Simulation summary

We ran r2SCAN+rVV10 on BeCP2 (No. 122) (temperature: 300) and found that its highest principal lattice thermal conductivity (LTC) at room temperature from an r2SCAN phonon BTE calculation is 151.28 W/mK, its direction-averaged phonon thermal conductivity of the isotopically pure crystal at room temperature from the Boltzmann transport equation with r2SCAN is 148.58 W/mK, its four-phonon scattering rate of heat-carrying phonons normalized to their total rate at room temperature (Boltzmann equation, r2SCAN functional) is 2.7 %, its MFP below which phonons contribute 50% of κ_lat at room temperature (r²SCAN, BTE) is 355.4 nm, its phononic thermal conductivity κph parallel to the crystallographic a axis at room temperature from the BTE at the r2SCAN level is 146.96 W/mK and its phonon thermal conductivity along b at room temperature from r²SCAN Boltzmann transport calculations is 146.96 W/mK. When stannite Cu2ZnSiTe4 (I-42m) (temperature: 300) is calculated with r2SCAN meta-GGA, the highest principal lattice thermal conductivity (LTC) at room temperature from an r2SCAN phonon BTE calculation is 9.23 W/mK, the direction-averaged phonon thermal conductivity of the isotopically pure crystal at room temperature from the Boltzmann transport equation with r2SCAN is 8.82 W/mK, the four-phonon scattering rate of heat-carrying phonons normalized to their total rate at room temperature (Boltzmann equation, r2SCAN functional) is 15.2 %, the MFP below which phonons contribute 50% of κ_lat at room temperature (r²SCAN, BTE) is 141.9 nm, the phononic thermal conductivity κph parallel to the crystallographic a axis at room temperature from the BTE at the r2SCAN level is 9.23 W/mK and the phonon thermal conductivity along b at room temperature from r²SCAN Boltzmann transport calculations is 9.23 W/mK. When Ta5Nb3O12 (P1) is calculated with r2SCAN meta-GGA, the highest principal lattice thermal conductivity (LTC) at room temperature from an r2SCAN phonon BTE calculation is 14.24 W/mK and the ratio of polycrystalline to single-crystal lattice thermal conductivity for 50 nm grains at room temperature in r2SCAN is 31 %. We ran r2SCAN meta-GGA on AgSbO3 (No. 216) (temperature: 300) and found that its highest principal lattice thermal conductivity (LTC) at room temperature from an r2SCAN phonon BTE calculation is 1.57 W/mK, its direction-averaged phonon thermal conductivity of the isotopically pure crystal at room temperature from the Boltzmann transport equation with r2SCAN is 1.59 W/mK, its four-phonon scattering rate of heat-carrying phonons normalized to their total rate at room temperature (Boltzmann equation, r2SCAN functional) is 21.0 %, its MFP below which phonons contribute 50% of κ_lat at room temperature (r²SCAN, BTE) is 1.4 nm, its phononic thermal conductivity κph parallel to the crystallographic a axis at room temperature from the BTE at the r2SCAN level is 1.57 W/mK and its phonon thermal conductivity along b at room temperature from r²SCAN Boltzmann transport calculations is 1.57 W/mK. When MgAlSbTe (No. 160) (temperature: 300) is calculated with r2SCAN+rVV10, the highest principal lattice thermal conductivity (LTC) at room temperature from an r2SCAN phonon BTE calculation is 18.70 W/mK, the direction-averaged phonon thermal conductivity of the isotopically pure crystal at room temperature from the Boltzmann transport equation with r2SCAN is 17.49 W/mK, the relative weight of four-phonon processes in the scattering of heat-conducting phonons at room temperature from r2SCAN with van der Waals interactions is 19 %, the MFP below which phonons contribute 50% of κ_lat at room temperature (r²SCAN, BTE) is 90.8 nm, the phononic thermal conductivity κph parallel to the crystallographic a axis at room temperature from the BTE at the r2SCAN level is 18.70 W/mK and the phonon thermal conductivity along b at room temperature from r²SCAN Boltzmann transport calculations is 18.70 W/mK. When chalcopyrite MgSnSb2 (temperature: 300) is calculated with r2SCAN meta-GGA, the highest principal lattice thermal conductivity (LTC) at room temperature from an r2SCAN phonon BTE calculation is 10.01 W/mK, the direction-averaged phonon thermal conductivity of the isotopically pure crystal at room temperature from the Boltzmann transport equation with r2SCAN is 9.93 W/mK, the four-phonon scattering rate of heat-carrying phonons normalized to their total rate at room temperature (Boltzmann equation, r2SCAN functional) is 16.2 %, the MFP below which phonons contribute 50% of κ_lat at room temperature (r²SCAN, BTE) is 444.7 nm, the phononic thermal conductivity κph parallel to the crystallographic a axis at room temperature from the BTE at the r2SCAN level is 9.66 W/mK and the phonon thermal conductivity along b at room temperature from r²SCAN Boltzmann transport calculations is 9.66 W/mK. When Cs2CuNbTe4 (No. 70) (temperature: 300) is calculated with r2SCAN meta-GGA, the highest principal lattice thermal conductivity (LTC) at room temperature from an r2SCAN phonon BTE calculation is 0.75 W/mK, the direction-averaged phonon thermal conductivity of the isotopically pure crystal at room temperature from the Boltzmann transport equation with r2SCAN is 0.41 W/mK, the four-phonon scattering rate of heat-carrying phonons normalized to their total rate at room temperature (Boltzmann equation, r2SCAN functional) is 17.7 %, the MFP below which phonons contribute 50% of κ_lat at room temperature (r²SCAN, BTE) is 7.1 nm, the phononic thermal conductivity κph parallel to the crystallographic a axis at room temperature from the BTE at the r2SCAN level is 0.75 W/mK and the phonon thermal conductivity along b at room temperature from r²SCAN Boltzmann transport calculations is 0.30 W/mK. We ran r2SCAN+rVV10 on MgGeN2 (I-42d) (temperature: 300, grain: 20) and found that its highest principal lattice thermal conductivity (LTC) at room temperature from an r2SCAN phonon BTE calculation is 72.48 W/mK, its direction-averaged phonon thermal conductivity of the isotopically pure crystal at room temperature from the Boltzmann transport equation with r2SCAN is 76.91 W/mK, its four-phonon scattering rate of heat-carrying phonons normalized to their total rate at room temperature (Boltzmann equation, r2SCAN functional) is 1.8 %, its MFP below which phonons contribute 50% of κ_lat at room temperature (r²SCAN, BTE) is 195.8 nm, its phononic thermal conductivity κph parallel to the crystallographic a axis at room temperature from the BTE at the r2SCAN level is 66.84 W/mK and its phonon thermal conductivity along b at room temperature from r²SCAN Boltzmann transport calculations is 66.84 W/mK. When wurtzite GaN (P63mc) (temperature: 300) is calculated with r2SCAN meta-GGA, the highest principal lattice thermal conductivity (LTC) at room temperature from an r2SCAN phonon BTE calculation is 231.79 W/mK, the direction-averaged phonon thermal conductivity of the isotopically pure crystal at room temperature from the Boltzmann transport equation with r2SCAN is 314.68 W/mK, the four-phonon scattering rate of heat-carrying phonons normalized to their total rate at room temperature (Boltzmann equation, r2SCAN functional) is 5.7 %, the MFP below which phonons contribute 50% of κ_lat at room temperature (r²SCAN, BTE) is 355.7 nm, the phononic thermal conductivity κph parallel to the crystallographic a axis at room temperature from the BTE at the r2SCAN level is 229.64 W/mK and the phonon thermal conductivity along b at room temperature from r²SCAN Boltzmann transport calculations is 229.64 W/mK. Experimentally, it has a thermal conductivity of 2 W/(cm K), or 200 W/(m K) (single crystal, 1e+18 carriers per cm³, in the basal plane, 298 K, n-type, laser flash). We ran r2SCAN meta-GGA on Bi3Cu9Cd3SnS13 (No. 146) (temperature: 300) and found that its highest principal lattice thermal conductivity (LTC) at room temperature from an r2SCAN phonon BTE calculation is 0.83 W/mK, its direction-averaged phonon thermal conductivity of the isotopically pure crystal at room temperature from the Boltzmann transport equation with r2SCAN is 0.79 W/mK, its four-phonon scattering rate of heat-carrying phonons normalized to their total rate at room temperature (Boltzmann equation, r2SCAN functional) is 14.6 %, its MFP below which phonons contribute 50% of κ_lat at room temperature (r²SCAN, BTE) is 35.5 nm, its phononic thermal conductivity κph parallel to the crystallographic a axis at room temperature from the BTE at the r2SCAN level is 0.78 W/mK and its phonon thermal conductivity along b at room temperature from r²SCAN Boltzmann transport calculations is 0.78 W/mK. We ran r2SCAN+rVV10 on Cs2AgTaTe4 (P-1) (temperature: 300) and found that its highest principal lattice thermal conductivity (LTC) at room temperature from an r2SCAN phonon BTE calculation is 0.30 W/mK, its direction-averaged phonon thermal conductivity of the isotopically pure crystal at room temperature from the Boltzmann transport equation with r2SCAN is 0.28 W/mK, its four-phonon scattering rate of heat-carrying phonons normalized to their total rate at room temperature (Boltzmann equation, r2SCAN functional) is 17.1 %, its MFP below which phonons contribute 50% of κ_lat at room temperature (r²SCAN, BTE) is 10.7 nm, its phononic thermal conductivity κph parallel to the crystallographic a axis at room temperature from the BTE at the r2SCAN level is 0.28 W/mK and its phonon thermal conductivity along b at room temperature from r²SCAN Boltzmann transport calculations is 0.28 W/mK. When gamma-LiBO2 (temperature: 300) is calculated with r2SCAN meta-GGA, the highest principal lattice thermal conductivity (LTC) at room temperature from an r2SCAN phonon BTE calculation is 37.74 W/mK, the direction-averaged phonon thermal conductivity of the isotopically pure crystal at room temperature from the Boltzmann transport equation with r2SCAN is 36.37 W/mK, the four-phonon scattering rate of heat-carrying phonons normalized to their total rate at room temperature (Boltzmann equation, r2SCAN functional) is 4.0 %, the MFP below which phonons contribute 50% of κ_lat at room temperature (r²SCAN, BTE) is 72.2 nm, the phononic thermal conductivity κph parallel to the crystallographic a axis at room temperature from the BTE at the r2SCAN level is 33.91 W/mK and the phonon thermal conductivity along b at room temperature from r²SCAN Boltzmann transport calculations is 33.91 W/mK. We ran r2SCAN+rVV10 on CuTeSeI (No. 14) (temperature: 300) and found that its highest principal lattice thermal conductivity (LTC) at room temperature from an r2SCAN phonon BTE calculation is 1.36 W/mK, its direction-averaged phonon thermal conductivity of the isotopically pure crystal at room temperature from the Boltzmann transport equation with r2SCAN is 0.81 W/mK, its four-phonon scattering rate of heat-carrying phonons normalized to their total rate at room temperature (Boltzmann equation, r2SCAN functional) is 12.8 %, its MFP below which phonons contribute 50% of κ_lat at room temperature (r²SCAN, BTE) is 17.9 nm, its phononic thermal conductivity κph parallel to the crystallographic a axis at room temperature from the BTE at the r2SCAN level is 1.36 W/mK and its phonon thermal conductivity along b at room temperature from r²SCAN Boltzmann transport calculations is 0.77 W/mK. When CsAg3Hg2SnAs4Se12 (No. 1) (temperature: 300) is calculated with r2SCAN+rVV10, the highest principal lattice thermal conductivity (LTC) at room temperature from an r2SCAN phonon BTE calculation is 0.25 W/mK, the direction-averaged phonon thermal conductivity of the isotopically pure crystal at room temperature from the Boltzmann transport equation with r2SCAN is 0.23 W/mK, the four-phonon scattering rate of heat-carrying phonons normalized to their total rate at room temperature (Boltzmann equation, r2SCAN functional) is 24.5 %, the MFP below which phonons contribute 50% of κ_lat at room temperature (r²SCAN, BTE) is 5.1 nm, the phononic thermal conductivity κph parallel to the crystallographic a axis at room temperature from the BTE at the r2SCAN level is 0.23 W/mK and the phonon thermal conductivity along b at room temperature from r²SCAN Boltzmann transport calculations is 0.23 W/mK. We ran r2SCAN meta-GGA on half-Heusler NbIrGe (temperature: 300) and found that its highest principal lattice thermal conductivity (LTC) at room temperature from an r2SCAN phonon BTE calculation is 32.38 W/mK, its direction-averaged phonon thermal conductivity of the isotopically pure crystal at room temperature from the Boltzmann transport equation with r2SCAN is 34.24 W/mK, its four-phonon scattering rate of heat-carrying phonons normalized to their total rate at room temperature (Boltzmann equation, r2SCAN functional) is 3.7 %, its MFP below which phonons contribute 50% of κ_lat at room temperature (r²SCAN, BTE) is 66.5 nm, its phononic thermal conductivity κph parallel to the crystallographic a axis at room temperature from the BTE at the r2SCAN level is 32.38 W/mK and its phonon thermal conductivity along b at room temperature from r²SCAN Boltzmann transport calculations is 32.38 W/mK. When Ru2ZnGa4Ge (No. 84) (temperature: 300) is calculated with r2SCAN meta-GGA, the highest principal lattice thermal conductivity (LTC) at room temperature from an r2SCAN phonon BTE calculation is 4.63 W/mK, the direction-averaged phonon thermal conductivity of the isotopically pure crystal at room temperature from the Boltzmann transport equation with r2SCAN is 4.48 W/mK, the four-phonon scattering rate of heat-carrying phonons normalized to their total rate at room temperature (Boltzmann equation, r2SCAN functional) is 7.6 %, the MFP below which phonons contribute 50% of κ_lat at room temperature (r²SCAN, BTE) is 63.0 nm, the phononic thermal conductivity κph parallel to the crystallographic a axis at room temperature from the BTE at the r2SCAN level is 4.63 W/mK and the phonon thermal conductivity along b at room temperature from r²SCAN Boltzmann transport calculations is 4.63 W/mK. When CuBO2 (No. 119) (temperature: 300) is calculated with r2SCAN meta-GGA, the highest principal lattice thermal conductivity (LTC) at room temperature from an r2SCAN phonon BTE calculation is 119.20 W/mK, the direction-averaged phonon thermal conductivity of the isotopically pure crystal at room temperature from the Boltzmann transport equation with r2SCAN is 103.86 W/mK, the four-phonon scattering rate of heat-carrying phonons normalized to their total rate at room temperature (Boltzmann equation, r2SCAN functional) is 12.9 %, the MFP below which phonons contribute 50% of κ_lat at room temperature (r²SCAN, BTE) is 67.2 nm, the phononic thermal conductivity κph parallel to the crystallographic a axis at room temperature from the BTE at the r2SCAN level is 119.20 W/mK and the phonon thermal conductivity along b at room temperature from r²SCAN Boltzmann transport calculations is 119.20 W/mK. We ran r2SCAN meta-GGA on MgAl2SiO6 (No. 146) (temperature: 300, grain: 20) and found that its highest principal lattice thermal conductivity (LTC) at room temperature from an r2SCAN phonon BTE calculation is 24.83 W/mK, its direction-averaged phonon thermal conductivity of the isotopically pure crystal at room temperature from the Boltzmann transport equation with r2SCAN is 24.42 W/mK, its four-phonon scattering rate of heat-carrying phonons normalized to their total rate at room temperature (Boltzmann equation, r2SCAN functional) is 2.5 %, its MFP below which phonons contribute 50% of κ_lat at room temperature (r²SCAN, BTE) is 55.0 nm, its phononic thermal conductivity κph parallel to the crystallographic a axis at room temperature from the BTE at the r2SCAN level is 24.83 W/mK and its phonon thermal conductivity along b at room temperature from r²SCAN Boltzmann transport calculations is 24.83 W/mK. We ran r2SCAN+rVV10 on HgCd3Se4 (No. 121) (temperature: 300) and found that its highest principal lattice thermal conductivity (LTC) at room temperature from an r2SCAN phonon BTE calculation is 1.10 W/mK, its direction-averaged phonon thermal conductivity of the isotopically pure crystal at room temperature from the Boltzmann transport equation with r2SCAN is 1.09 W/mK, its relative weight of four-phonon processes in the scattering of heat-conducting phonons at room temperature from r2SCAN with van der Waals interactions is 43 %, its MFP below which phonons contribute 50% of κ_lat at room temperature (r²SCAN, BTE) is 8.8 nm, its phononic thermal conductivity κph parallel to the crystallographic a axis at room temperature from the BTE at the r2SCAN level is 1.07 W/mK and its phonon thermal conductivity along b at room temperature from r²SCAN Boltzmann transport calculations is 1.07 W/mK. When rhombohedral Bi2Te3 (No. 166) (temperature: 300) is calculated with r2SCAN+rVV10, the highest principal lattice thermal conductivity (LTC) at room temperature from an r2SCAN phonon BTE calculation is 2.21 W/mK, the direction-averaged phonon thermal conductivity of the isotopically pure crystal at room temperature from the Boltzmann transport equation with r2SCAN is 1.73 W/mK, the four-phonon scattering rate of heat-carrying phonons normalized to their total rate at room temperature (Boltzmann equation, r2SCAN functional) is 8.8 %, the MFP below which phonons contribute 50% of κ_lat at room temperature (r²SCAN, BTE) is 23.7 nm, the phononic thermal conductivity κph parallel to the crystallographic a axis at room temperature from the BTE at the r2SCAN level is 2.21 W/mK and the phonon thermal conductivity along b at room temperature from r²SCAN Boltzmann transport calculations is 2.21 W/mK. Experiment gives Bi2Te3 (R-3m) a thermal conductivity of 1.45 W/(m K) (single crystal, in the basal plane). When calcite-type ScBO3 (temperature: 300) is calculated with r2SCAN meta-GGA, the highest principal lattice thermal conductivity (LTC) at room temperature from an r2SCAN phonon BTE calculation is 18.34 W/mK, the direction-averaged phonon thermal conductivity of the isotopically pure crystal at room temperature from the Boltzmann transport equation with r2SCAN is 18.13 W/mK, the four-phonon scattering rate of heat-carrying phonons normalized to their total rate at room temperature (Boltzmann equation, r2SCAN functional) is 4.7 %, the MFP below which phonons contribute 50% of κ_lat at room temperature (r²SCAN, BTE) is 33.0 nm, the phononic thermal conductivity κph parallel to the crystallographic a axis at room temperature from the BTE at the r2SCAN level is 18.34 W/mK and the phonon thermal conductivity along b at room temperature from r²SCAN Boltzmann transport calculations is 18.34 W/mK. In experiments on it, the thermal conductivity is 23 W/(m K) (along c, 300 K, absolute steady-state longitudinal heat flow). When Al4GeSiAs4 (Pmn21) is calculated with r2SCAN meta-GGA, the highest principal lattice thermal conductivity (LTC) at room temperature from an r2SCAN phonon BTE calculation is 76.81 W/mK. We ran r2SCAN meta-GGA on RbTlAl2O4 (No. 146) and found that its highest principal lattice thermal conductivity (LTC) at room temperature from an r2SCAN phonon BTE calculation is 3.86 W/mK. When CuIn3Se5 (No. 1) is calculated with r2SCAN+rVV10, the highest principal lattice thermal conductivity (LTC) at room temperature from an r2SCAN phonon BTE calculation is 3.61 W/mK.